Simulation summary

crystal  space group  system  experiment  method  volume [Å³ per atom]
delta′-Ti₂N  I4₁/amd, No. 141  biaxially strained by +0.75% in the (110) plane  unstrained Ti2N (I41/amd): volume = 12.58 Å³/atom (diffraction)  PET-OMAD-S (machine-learned potential)  12.4
AlMgBr₆  Fm-3m, No. 225  -  -  r2SCAN meta-GGA  33.6
Cu₂ScSi₂  I4/mmm, No. 139  at a pressure of 16 GPa  -  MACE-MPA-0 (machine-learned potential)  13.4
Nb₃Al₄C₆  R-3m, No. 166  -  -  SOGGA11  11.3
CoI3  C2/m  -0.8% uniaxial strain along [010]  -  r2SCAN+rVV10  30.9
KSbI4  C2/m  +0.75% biaxial strain in the (100) plane  -  r2SCAN+D3(BJ)  43.3
C2Cl4N3P  Cmcm  -  -  rVV10  19.0
Al₈Ge  I4/mmm, No. 139  -  -  DFT-LDA  15.9
KRbU2O6  Fm-3m  +1% uniaxial strain along [111]  -  MACE-MPA-0 (machine-learned potential)  16.5
CdMn₈Ta₃  P3m1, No. 156  -  -  DFT (PBEsol)  12.7
Al₂Ga₂Sc  I4/mmm, No. 139  -  -  SevenNet-l3i5 (machine-learned potential)  18.1
InSn2  I4/mmm  -  -  vdW-DF3-opt1  27.1
Ti₃Hf₃Ge₂Si  P-62m, No. 189  -  -  DFT (PBEsol)  17.1
SnInNaF₆  P312, No. 149  -  -  r2SCAN meta-GGA  17.8
cubic AlPt₃  -  biaxially strained by -1% in the (111) plane  -  MEAM (force field)  14.4
rocksalt AlN  -  +0.75% axial strain in the [001] direction  unstrained AlN (P63mc): volume = 10.43 Å³/atom (diffraction)  HSE06 hybrid DFT  8.2